ordered CoGe0.25Si0.75 (Amm2) by LAK → magnetic moment per atom 0.33 μB/atom
MnPSeS2, sheet by PBEsol (remark: not the ground state) → magnetic moment per atom 0.92 μB/atom
ordered CrTa0.5Nb0.5O4 (C222) by PBE → magnetic moment per atom 0.50 μB/atom
LaMnAs (P4/nmm) by PBEsol → magnetic moment per atom 0.33 μB/atom
FeB-type manganese monoboride, (001) slab, 6.2 Å film by PBE → magnetic moment per atom 0.84 μB/atom
Co3Pd2, (001) film, about 8 Å thick ({210} on the underlying cubic axes), with Cu for the outermost Pd by PBEsol → magnetic moment per atom 1.11 μB/atom
Fe3SSe2 (P3m1), sheet, 1 layer by PBE+D3(BJ) (remark: doubtful) → magnetic moment per atom 0.81 μB/atom
Fe5Co (Cmmm), (010) slab, 8.0 Å film by r2SCAN → magnetic moment per atom 2.60 μB/atom
PtMn (P4/mmm) by PBEsol (remark: not the ground state) → magnetic moment per atom 2.12 μB/atom
vanadium(II) selenide (VSe), (11-20) film, about 7 Å thick, with P for the outermost Se by PBEsol → magnetic moment per atom 0.78 μB/atom
Fe4Ni (C2/m) by LDA → magnetic moment per atom 2.19 μB/atom; vs experimental value: Fe0.8Ni0.2 (alloy): saturation moment per atom 2.22 μB
B2 iron rhodium, (110) slab, 4.3 Å film by PBE → magnetic moment per atom 2.16 μB/atom
CeRu2Si2 (I4/mmm) by PBEsol → magnetic moment per atom 0.00 μB/atom
HfFe6Ge6 (P6/mmm), (10-11) slab, 7.5 Å film by PBEsol (remark: not the ground state) → magnetic moment per atom 0.76 μB/atom
Ni (Fm-3m), (111) surface, 8.1 Å film by LDA → magnetic moment per atom 0.65 μB/atom
KCrSb2S7 (C2) by PBEsol → magnetic moment per atom 0.27 μB/atom
VMnB2 (Amm2), (010) slab, 9.0 Å film by PBE (remark: doubtful) → magnetic moment per atom 0.32 μB/atom
ZrCrCN (P3m1) by LDA → magnetic moment per atom 0.00 μB/atom
cobaltous bromide (CoBr2), sheet by WC → magnetic moment per atom 1.00 μB/atom
RhCo4 (Immm) by PBE → magnetic moment per atom 1.46 μB/atom
HgMnO3 (Pm-3m) by PBE → magnetic moment per atom 0.59 μB/atom
Fe2CuNi (P4/mmm), (110) surface, 7.1 Å film by PBE → magnetic moment per atom 1.56 μB/atom
Fe2CoNiB2 (Fmm2), (110) slab, 5.3 Å film by PBEsol → magnetic moment per atom 0.92 μB/atom
tetrataenite (FeNi) by PBEsol → magnetic moment per atom 1.63 μB/atom; vs experimental value: Fe0.5Ni0.5 (alloy, Fm-3m): saturation moment per atom 1.65 μB (magnetisation)
monoclinic Cr3Se4 (C2/m), (110) surface, 10.5 Å film by PBE → magnetic moment per atom 1.43 μB/atom
ordered Hf0.5Ti0.5Si, (010) film, about 10 Å thick (on the ordered crystal's own axes), with Ta for the outermost Hf by RPBE → magnetic moment per atom 0.06 μB/atom
VMn7CN (P4/mmm) by r2SCAN (remark: doubtful) → magnetic moment per atom 1.67 μB/atom
Fe3Co (Cmmm), (010) slab, 6.0 Å film by r2SCAN → magnetic moment per atom 2.56 μB/atom
Heusler TiFe2Sn (Fm-3m), (110) slab, 8.4 Å film by PBEsol → magnetic moment per atom 0.29 μB/atom
IrCo5 (Cmmm), (010) slab, 10.5 Å film by PBEsol → magnetic moment per atom 1.42 μB/atom
Co2AlO4 (Fd-3m) by HSE03 → magnetic moment per atom 1.00 μB/atom
Fe4Co (I4/mmm) by LDA (VWN) → magnetic moment per atom 2.31 μB/atom